Ir3Mg [No. 44]
functional: DFT (PBEsol)
lowest optical phonon at the zone centre (negative if imaginary): 121.8 cm⁻¹

TaVWRu [P4mm], -3% uniaxial strain along [110]
functional: hybrid DFT (HSE06)
volume: 14.9 Å³ per atom

In3TiAl2Sb6 [Pmm2]
functional: DFT (PBEsol)
remark: without LO-TO splitting
highest zone-center phonon: 297 cm⁻¹

Cu4Fe2GeS8Si [No. 6]
functional: DFT (r2SCAN)
volume: 18.2 Å³ per atom

Co3Ir5 [No. 123]
functional: DFT (PBEsol)
magnetic moment: 0.40 μB per atom

β-O3Te, -1.5% biaxial strain in the (11-20) plane
functional: DFT (PBEsol)
lowest optical phonon at the zone centre (negative if imaginary): 198.8 cm⁻¹
mean electronic relative permittivity: 5.233
long-wavelength refractive index (mean over directions): 2.288

AuBr4Tl [No. 12]
functional: rVV10
electron effective mass: 0.61 electron masses

SSeSn2 [No. 8]
functional: DFT (r2SCAN)
volume: 32.5 Å³ per atom

Hf2SiGeO8 [C222]
functional: PBEsol+U
electron effective mass: 0.60 electron masses

BaCdOSe [No. 186]
functional: mTASK
calculated band gap: 3.32 eV

N3Y2Zr [No. 164], at 12 GPa
functional: r2SCAN+D3(BJ)
density of states within about 0.2 eV of the Fermi level: 0.173 states/eV per atom

MgZnSi2As4 [Pc]
functional: DFT (r2SCAN)
lowest optical phonon at the zone centre (negative if imaginary): 62.68 cm⁻¹

MgO [No. 136]
functional: optB88-vdW
volume: 12.8 Å³ per atom
experimental value: MgO (Fm-3m): volume 9.34 Å³/atom (diffraction)

AlBeGaSeTe3 [No. 1]
functional: OFR2
remark: doubtful
electron effective mass: 0.38 electron masses

Co2NiPtZr8 [No. 89]
functional: PET-OMat-S (machine-learned potential)
formation energy: -0.41 eV per atom

A15 GeNb3 [No. 223], +0.75% uniaxial strain along [110]
functional: hybrid DFT (HSE06)
volume: 16.9 Å³ per atom
experimental value: unstrained GeNb3 (Pm-3n): volume 17.25 Å³/atom (diffraction)

Al2Ga5P3Sb4 [No. 160], -3% biaxial strain in the (0001) plane
functional: PET-OMAD-S (machine-learned potential)
volume: 23.8 Å³ per atom

In4BSb5 [Imm2]
functional: DFT (r2SCAN)
formation energy: -0.02 eV per atom

BaSr2CaO4 [Cmmm]
functional: PBEsol+D3(BJ)
calculated band gap: 2.60 eV

MgCd3SeTe3 [R3m]
functional: PET-OMat-S (machine-learned potential)
lowest optical phonon at the zone centre (negative if imaginary): 24.23 cm⁻¹

GaBP2 [R3m], +2% biaxial strain in the (0001) plane
functional: evGW@r2SCAN
calculated smallest direct gap: 2.061 eV

Ge5Si [No. 186]
functional: DFT (PBEsol)
bulk modulus: 72 GPa

CuMgZr4 [No. 123]
functional: DFT (LDA)
volume: 19.9 Å³ per atom

Cu2Ga2S3Te [No. 156]
functional: HSE06+D3(BJ)
volume: 19.6 Å³ per atom